Calculated properties

Ag5Sn [Cmmm] was studied in WC, where its V/N equals 18 Å3/atom.

Within r2SCAN+D3(BJ), ordered Mg$_{0.5}$Cd$_{0.5}$I$_2$ [P2/m] is found to have a V/N of 35 Å3/atom.

Within DFT-PBEsol, Mo$_5$Ta$_4$ [Fmmm] is found to have a V/N of 16 Å3/atom.

Within DFT-PBEsol, rutile MoO2 [P42/mnm] is found to have a V/N of 11 Å3/atom. In the lab, MoO2 (P42/mnm) shows a volume of 11.02 Å³/atom (diffraction).